HSE06 hybrid DFT run on triclinic La2CuMnO6 (space group P-1) finished: calculated least direct gap = 2.67 eV
HSE06 hybrid DFT run on ReSeS (space group P-1) finished: calculated least direct gap = 1.79 eV; vs expt.: ReSeS (alloy, P-1): optical gap 1.39 eV (exciton peak in optical absorption)